1. B20 cobalt monosilicide (P213, #198), under biaxial strain of +0.5% in the (001) plane: DFT-PBEsol energy relative to the unstrained cell 0.652 meV/atom, mean in-plane stress, positive in tension 2.150 GPa
2. Ge2ZrTiO6 (Pmm2): DFT-PBEsol (remark: doubtful) hole mass (harmonic mean over directions) 0.638 m_e
3. CoPtPd2Si4 (Pm): DFT-PBEsol lattice constant a 5.402 Å, lattice constant b 3.433 Å, lattice constant c 5.960 Å, density 8.703 g/cm³, mean distance to the nearest neighbour 2.353 Å, β of the conventional cell 90.33 °
4. AgNiTi2F11 (C2/m, #12): PBE+U lattice constant a 9.012 Å, lattice constant b 6.687 Å, lattice constant c 7.452 Å, β of the conventional cell 115.5 °
5. BaPbTi2O6 (Amm2, #38), uniaxial strain ∥ [001]: +0.8%: MACE-MPA-0 (machine-learned potential) energy relative to the unstrained cell 0.279 meV/atom, uniaxial stress, positive in tension 0.835 GPa
6. GeBiSbSe4, sheet, -1.2% biaxial strain in its plane: DFT-r2SCAN (remark: doubtful) ionization potential 5.68 eV
7. GeInSbS4 (I-4m2): PET-OMat-S (machine-learned potential) volume 22.7 Å³ per atom
8. lanthanum oxide (La2O3) (P6/mmm, #191), P321 before optimization: DFT-PBE volume 23.1 Å³ per atom [measured: La2O3 (Ia-3): volume = 18.62 Å³/atom (diffraction)]